Computed values

With LAK, we obtain for InGa2N2As (space group Cm) a density of states within about 0.4 eV of the Fermi level of 0.034 states/eV per atom.
Calculations on SrCaAl2Si2O8F2 (space group C2) with G0W0+BSE yield a refractive index at 589 nm with excitons of 1.700.
Calculations on intermetallic Ba2CuAg (space group R3m) with DFT-r2SCAN yield a formation energy of -0.13 eV per atom.
Calculations on NiAu7 (space group Fm-3m) with HISS yield a volume of 16.7 Å³ per atom.
Calculations on Cs2NaGaF6 (cesium sodium gallium fluoride) (space group Fm-3m) with evGW@r²SCAN yield a calculated smallest direct gap of 11.55 eV.
Calculations on Zn2GeO4 (space group Pbam) with PET-MAD-S 1.6+D3(BJ) (machine-learned potential) yield a volume of 9.7 Å³ per atom. In experiments on Zn2GeO4 (R-3), the volume is 13.41 Å³/atom (diffraction).
With PET-OMAD-S (machine-learned potential), we obtain for CdZn3Se4 (space group R3m) (+2.4% biaxial strain in the (11-20) plane, other dimensions held) an energy relative to the unstrained cell of 11.11 meV/atom and a mean in-plane stress, positive in tension of 2.989 GPa.
Calculations on 1T-PdSe2 (space group P-3m1) (uniaxial [0001] strain of +2%) with OFR2 yield a volume of 19.9 Å³ per atom. As measured, unstrained PdSe2 (Pbca) has a volume of 21.20 Å³/atom (diffraction).
Calculations on In3PO7 (space group R3m) with r²SCAN+rVV10 yield a volume of 13.7 Å³ per atom.
Calculations on ScInW2N6 (scandium indium tungsten nitride) (space group Pm) (-3% biaxial (100) strain at constant perpendicular cell length) with vdW-DF3-opt2 yield an energy relative to the unstrained cell of 27.46 meV/atom and a mean in-plane stress, positive in tension of -10.31 GPa.
Calculations on intermetallic Fe2CoPd (space group Cmmm) with DFT-PBEsol yield a bulk modulus of 205 GPa.
Calculations on intermetallic HfTiPd (space group P4/nmm) (at the lattice parameters of HfTiCu) with DFT-r2SCAN (remark: without LO-TO splitting) yield a highest zone-center phonon of 313 cm⁻¹.